First-principles data

NbP (Fm-3m); DFT (PBE); density of states within about 0.2 eV of the Fermi level 0.721 states/eV per atom; mean Fermi velocity 6.902 10⁵ m/s
AlCNi3 (Pm-3m), -0.75% biaxial strain in the (001) plane; DFT (PBEsol); density of states within about 0.2 eV of the Fermi level 0.401 states/eV per atom; energy relative to the unstrained cell 1.739 meV/atom; mean in-plane stress, positive in tension -3.618 GPa
NiMnNa2O4 (I-4m2), -2.4% (100) biaxial strain; DFT (PBE); density of states within about 0.2 eV of the Fermi level 0.255 states/eV per atom; spin polarisation near the Fermi level 24.97 %; largest spin moment on one atom 3.323 μB
NiFe2Ru (P4/mmm); DFT (PBEsol); density of states within about 0.2 eV of the Fermi level 1.722 states/eV per atom; spin polarisation near the Fermi level -24.24 %; largest spin moment on one atom 2.714 μB
TaS2, 2D form; PBEsol+SOC; density of states within about 0.2 eV of the Fermi level 0.697 states/eV per atom
α-Co (P63/mmc); PW91; density of states within about 0.2 eV of the Fermi level 0.904 states/eV per atom; spin polarisation near the Fermi level -64.65 %; largest spin moment on one atom 1.561 μB; vs measured: ordered moment = 1.71 μB (powder, for Co)
Sn2AuSb2 (P-3m1), 2 GPa; revPBE+D3(BJ); density of states within about 0.2 eV of the Fermi level 0.512 states/eV per atom
InTi (P4/mmm), uniaxial strain ∥ [100]: +0.75%; LAK; density of states within about 0.2 eV of the Fermi level 0.651 states/eV per atom; mean Fermi velocity 4.404 10⁵ m/s
TaHfVSe6 (P3m1); optB88-vdW; density of states within about 0.2 eV of the Fermi level 0.454 states/eV per atom; spin polarisation near the Fermi level 37.67 %; largest spin moment on one atom 1.255 μB
PtVTe4 (P2/m), -3% (001) biaxial strain; DFT (PBE); density of states within about 0.2 eV of the Fermi level 0.491 states/eV per atom; spin polarisation near the Fermi level 35.27 %; largest spin moment on one atom 2.064 μB
Ga2NiLi (Fm-3m), same cell size and shape as LiPtGa2; DFT (PBE); density of states within about 0.2 eV of the Fermi level 0.326 states/eV per atom; mean Fermi velocity 8.143 10⁵ m/s; largest spin moment on one atom 0.000 μB
Re2N3F3 (C2); DFT (PBEsol) (remark: doubtful); density of states within about 0.2 eV of the Fermi level 0.124 states/eV per atom
CuS (P42/mmc), uniaxial strain ∥ [110]: +1%; DFT (PBE); density of states within about 0.2 eV of the Fermi level 0.398 states/eV per atom; mean Fermi velocity 6.138 10⁵ m/s; energy relative to the unstrained cell 0.045 meV/atom; uniaxial stress, positive in tension 0.099 GPa
Co3RhAl4 (Im-3m), -2.25% biaxial strain in the (110) plane; LAK; density of states within about 0.2 eV of the Fermi level 0.330 states/eV per atom
AlB2-type CaSi2; r2SCAN meta-GGA; density of states within about 0.2 eV of the Fermi level 0.489 states/eV per atom; mean Fermi velocity 7.019 10⁵ m/s; energy relative to the R-3m structure 96.18 meV/atom
NiPdGeSi (Pm), +1% biaxial strain in the (100) plane; DFT (PBE); density of states within about 0.2 eV of the Fermi level 0.272 states/eV per atom
Pb3SiC2 (P3m1); r2SCAN+rVV10; density of states within about 0.2 eV of the Fermi level 0.259 states/eV per atom
Ti4C3N (R-3m), (0001) in-plane biaxial strain of +2.4%, no out-of-plane cell relaxation; DFT (PBEsol); density of states within about 0.2 eV of the Fermi level 0.204 states/eV per atom; energy relative to the unstrained cell 22.39 meV/atom; mean in-plane stress, positive in tension 14.77 GPa
GaNiPtRe (F-43m), same cell size and shape as MnPtNiGa; DFT (PBEsol); density of states within about 0.2 eV of the Fermi level 1.138 states/eV per atom; mean Fermi velocity 2.593 10⁵ m/s; largest spin moment on one atom 0.000 μB
GePb3C4 (Pmm2); DFT-LDA; density of states within about 0.2 eV of the Fermi level 0.331 states/eV per atom
PtTe (R-3m); DFT (PBEsol); density of states within about 0.2 eV of the Fermi level 0.459 states/eV per atom; mean Fermi velocity 8.239 10⁵ m/s
Ti2PtPdSi4 (Pm), -3.6% biaxial strain in the (100) plane, other dimensions held; revPBE; density of states within about 0.2 eV of the Fermi level 0.346 states/eV per atom
rocksalt TiN (Fm-3m); r2SCAN meta-GGA; density of states within about 0.2 eV of the Fermi level 0.408 states/eV per atom; mean Fermi velocity 7.311 10⁵ m/s; shear modulus (Hill average) 199.1 GPa; Young's modulus (Hill average) 487.9 GPa; elastic constant C11 614.0 GPa; elastic constant C12 137.6 GPa; vs measured: shear modulus = 173 GPa (Brillouin scattering), Young's modulus = 450 GPa (298 K), C11 = 631 GPa (cubic), C12 = 171 GPa (cubic)
cubic antiperovskite ZnNi3N; DFT (PBE); density of states within about 0.2 eV of the Fermi level 0.676 states/eV per atom